Simulation summary

[rVV10] ordered HfS0.25Se1.75 in P3m1: stiffness matrix element C13 = 11.28 GPa, stiffness matrix element C33 = 43.17 GPa, stiffness matrix element C44 = 10.99 GPa, Poisson's ratio (Voigt–Reuss–Hill average) = 0.234
[r2SCAN+D3(BJ)] TaS2 (tantalum(IV) sulfide) in R-3m, -0.8% uniaxial strain parallel to [1-100]: wavenumber of the lowest-lying optical phonon at the Brillouin zone centre (negative if imaginary) = 224.6 1/cm
[HSE06] NiB (nickel monoboride) in Pnma: atomic volume = 7.9 Å³ per atom [observed: NiB (Cmcm): volume 8.02 Å³/atom (diffraction)]
[r2SCAN] CsIF6 in R-3m: wavenumber of the lowest-lying optical phonon at the Brillouin zone centre (negative if imaginary) = -85.38 1/cm, average high-frequency dielectric constant = 2.266, directionally averaged long-wavelength refractive index = 1.505, refractive index difference n_e − n_o = 0.024
[r2SCAN] VFeF6 in Fm-3m (remark: not the ground state; doubtful: the cells may be in different spin or electronic states, so their differences needn't come from the stated change): magnetic moment = 0.84 μB per atom
[HSE06] ordered Si0.5Ge0.1Sn0.4 in I-4m2: atomic volume = 25.9 Å³ per atom
[MACE-MPA-0 (machine-learned potential)] Nb3AgO8 in C2/c: formation enthalpy = -2.41 eV per atom
[PBEsol] In2AlAs2Bi in Imm2: isotropic shear modulus μ (Hill approximation) = 23.70 GPa, Young's modulus E in the Hill approximation = 61.56 GPa, Poisson's ratio (Voigt–Reuss–Hill average) = 0.299, polycrystalline longitudinal sound velocity = 3.766 km/s, transverse acoustic velocity v_T in polycrystalline form = 2.017 km/s, Debye temperature Θ_D from the average sound velocity = 217.7 K
[HSE06] Ir2HfSc in Fm-3m: electronic DOS in a window of about ±0.2 eV centered on the Fermi energy = 0.659 states/eV per atom, mean magnitude of the group velocity on the Fermi surface = 5.393 10⁵ m/s
[r2SCAN+SOC] NbCuNi6 in Cmmm, at 8 GPa: atomic volume = 11.0 Å³ per atom
[r2SCAN] La2AsTe in R-3m: lattice parameter a = 4.446 Å, unit cell dimension c = 22.39 Å, density = 6.241 g/cm^3, nearest-neighbor distance averaged over all atoms = 3.118 Å
[PBEsol] CuNi2Ta in I4/mmm: bulk modulus = 228 GPa
[PBEsol] SnIn2TeO8 in Cmmm, under an applied pressure of 2 GPa: atomic volume = 12.3 Å³ per atom
[r2SCAN] Ga2Cu3ScO6 in P-3m1: formation enthalpy = -1.84 eV per atom
[PBEsol+D3(BJ)] ordered Cs0.25Rb0.5K0.25H in P4/mmm: calculated minimum vertical band gap = 1.820 eV
[HSE06+D3(BJ)] SnGe5P6 in Cm, at 3 GPa: calculated E_g = 0.00 eV
[MACE-MPA-0 (machine-learned potential)] WAl6O12 in R-3: atomic volume = 9.3 Å³ per atom
[r2SCAN] ordered Mg0.5Zn0.5O in R-3m: density = 5.315 g/cm^3, nearest-neighbor distance averaged over all atoms = 2.109 Å, lattice parameter a = 3.001 Å, unit cell dimension c = 14.62 Å, average Zn-site bond length (6 nearest neighbors) = 2.137 Å
[PBEsol] Ga4AlInAs2Sb4 in C2: isotropic shear modulus μ (Hill approximation) = 30.26 GPa, Young's modulus E in the Hill approximation = 76.52 GPa, maximum phonon frequency at Γ (simulation cell) = 326.9 1/cm, mixing enthalpy with respect to Imm2 Ga2AlAsSb2 and Imm2 Ga2InAsSb2 = -0.149 meV atom⁻¹, Poisson's ratio (Voigt–Reuss–Hill average) = 0.264, Vickers hardness (empirical model) = 4.570 GPa
[r2SCAN+D4] KCsSe in C2/m, in the CsTlSe lattice: average high-frequency dielectric constant = 3.510, directionally averaged long-wavelength refractive index = 1.873
[PET-OMat-S (machine-learned potential)] Hf2CSb in R-3m (remark: without LO-TO splitting): highest Γ-point phonon frequency = 571 1/cm
[r2SCAN] RuCoF6 in R-3, under an applied pressure of 3 GPa (remark: doubtful: the run may have ended in a false, metastable or unconverged electronic or spin state; without LO-TO splitting): highest Γ-point phonon frequency = 578 1/cm
[r2SCAN] Zn2LaCaAs2 in P-3m1: ρ_ph(300 K) in the ab plane = 90.17 μΩ·cm, ρ_c (phonon-limited, 300 K) = 114.0 μΩ·cm, electron-phonon coupling strength λ = 0.748, average distance an electron travels between collisions at room temperature = 2.457 nm
[PET-OMat-S (machine-learned potential)] SrHfO3 (strontium hafnate) in C2/m: atomic volume = 15.4 Å³ per atom
[PBEsol] CoHf4Si in I422, in the Ta4CoSi lattice: electron-phonon resistivity at 300 K = 76.3 μΩ·cm
[GFN1-xTB (tight binding)] B1 lead(II) telluride, +0.75% uniaxial strain parallel to [110]: elastic strain energy = 0.294 meV atom⁻¹, uniaxial tensile stress (negative in compression) = 0.431 GPa
[r2SCAN] ZrSi2-type hafnium digermanide, under biaxial strain of +1.5% in the (001) plane: longest Hf bond length in the first coordination shell = 3.181 Å, (001) out-of-plane strain = -1.016 %
[AM05] HfTaSi2P2 in P4mm: atomic volume = 15.4 Å³ per atom
[r2SCAN] Ag5Au2 in C2/m: average Au-site bond length (12 nearest neighbors) = 2.907 Å
[HSE06] ZnBe3Te4 in P-43m (remark: without LO-TO splitting): highest Γ-point phonon frequency = 502 1/cm
[r2SCAN] TiIr2Ga in P4/mmm: ab-plane ρ × λ = 12.59 10⁻¹⁶ Ω m², (ρλ)_c = 8.414 10⁻¹⁶ Ω m²
[DD-r2SCANH] ordered In0.6Al0.4P0.8Sb0.2 in Imm2, -1.6% uniaxial strain parallel to [100]: calculated minimum vertical band gap = 1.432 eV